KTa₃O₈ (Pmmn, no. 59) | PW91 (remark: doubtful: it includes the strain energy of another functional's geometry) | formation energy per atom: -2.8 eV atom⁻¹
ReSSe (P6̄m2, no. 187) | PBE+D3(BJ) (remark: without LO-TO splitting) | maximum zone-center phonon frequency (no LO-TO splitting): 342 cm^-1
SiCO₄ (P2, no. 3), -3.6% (010) biaxial strain, out-of-plane dimension fixed | CHGNet 0.3.0 (machine-learned potential) | energy difference ΔE with respect to the unstrained lattice: 19.61 meV/atom | average in-plane normal stress (+ tensile, − compressive): -9.198 GPa
BaSnO₂Se (P4/mmm, no. 123) | GGA-PBE | compression modulus: 76 GPa
HfMoN (Pm, no. 6) | r²SCAN | DOS within ~0.4 eV of EF: 0.463 states/eV per atom
half-Heusler ZrNiSn (F4̄3m, no. 216), (001) in-plane biaxial strain of -2% | GGA-PBEsol | average volume per atom: 18 Å^3/atom; vs experiment: unstrained ZrNiSn (F-43m): volume 18.91 Å³/atom (diffraction)
GaBAsSb (P3m1, no. 156) | GGA-PBEsol | DOS within ~0.2 eV of EF: 0.406 states/eV per atom | average Fermi velocity: 8.395 10⁵ m/s
Sn2Pt2S7Se (Cm) | GGA-PBE | average volume per atom: 23 Å^3/atom
AlB₅N₆ (Amm2, no. 38), pressurized to 1.5 GPa | LAK (remark: doubtful) | hole effective mass (harmonic mean over directions): 1.145 mₑ
PtAgCu3 (Cm) | GGA-PBE | length of lattice vector a: 9.139 Å | unit-cell parameter b: 2.816 Å | c lattice constant: 6.636 Å | ρ: 11.75 g/cm3 | average distance from each atom to its closest neighbor: 2.577 Å | conventional unit-cell parameter β: 125.2 °
InB₇N₈ (Cm, no. 8) | PBE+D3(BJ) | average volume per atom: 11 Å^3/atom
Sr₂ZrSnO₆ (P4mm, no. 99) | GGA-PBEsol | computed VBM–CBM gap: 2.7 eV
MnNi₂Zn (Pmmm, no. 47), strained +3% in shear between [010] and [100] | r2SCAN+rVV10 | DOS within ~0.2 eV of EF: 0.358 states/eV per atom | average Fermi velocity: 5.809 10⁵ m/s | spin polarisation in the vicinity of the Fermi level: -0.39 % | maximum spin magnetic moment on a single atom: 3.725 Bohr magnetons
cubic CsGeBr₃ | GGA-PBEsol | CBM effective mass: 0.08 mₑ
ordered LaRu₃Si₀.₅Ge₁.₅ (P6̄m2, no. 187), -3.6% (0001) biaxial strain, out-of-plane dimension fixed | GGA-PBE (remark: doubtful) | energy difference ΔE with respect to the unstrained lattice: 53.45 meV/atom
ordered VHfS₃.₅Se₀.₅ (P3m1, no. 156) | GGA-PBEsol | magnetic moment per atom: 0.2 Bohr magnetons per atom
Nb2TaCN2 (I4mm) | r²SCAN | average volume per atom: 11 Å^3/atom
BaAlSiH (P3m1, no. 156), +1% (0001) biaxial strain, out-of-plane dimension fixed | LDA (VWN) (remark: doubtful: the k-points may have missed a band edge, or a crossing of bands) | computed Eg (direct): 1.097 eV
Li2BiNbSe6 (P4/m), at 1 GPa | GGA-PBEsol | length of lattice vector a: 6.899 Å | c lattice constant: 5.232 Å | ρ: 5.265 g/cm3 | average distance from each atom to its closest neighbor: 2.635 Å | min. Nb–1NN distance: 2.532 Å | longest Nb bond length in the first coordination shell: 2.616 Å
MnFePt (P3m1) | GGA-PBEsol (remark: not the ground state) | magnetic moment per atom: 2.1 Bohr magnetons per atom
MnCoPt₃Pd₃ (P4̄m2, no. 115), -3.6% strain along [001], no Poisson relaxation | PET-OMat-S (machine-learned potential) | energy difference ΔE with respect to the unstrained lattice: 14.27 meV/atom | σ (uniaxial, tension positive): -8.590 GPa
galena (PbS) (Fm3̄m, no. 225) | HSE06@PBE | computed VBM–CBM gap: 0.8 eV; vs experiment: band gap 0.41 eV (bulk)
CsKH₆SnO₆ (R3, no. 146), (0001) in-plane biaxial strain of +3% | r²SCAN | length of lattice vector a: 7.145 Å | c lattice constant: 11.99 Å | ρ: 3.689 g/cm3 | average distance from each atom to its closest neighbor: 1.302 Å | min. O–1NN distance: 0.979 Å | longest O bond length in the first coordination shell: 0.981 Å
CdZn4Te5 (I-4m2) | GGA-PBE | CBM effective mass: 0.09 mₑ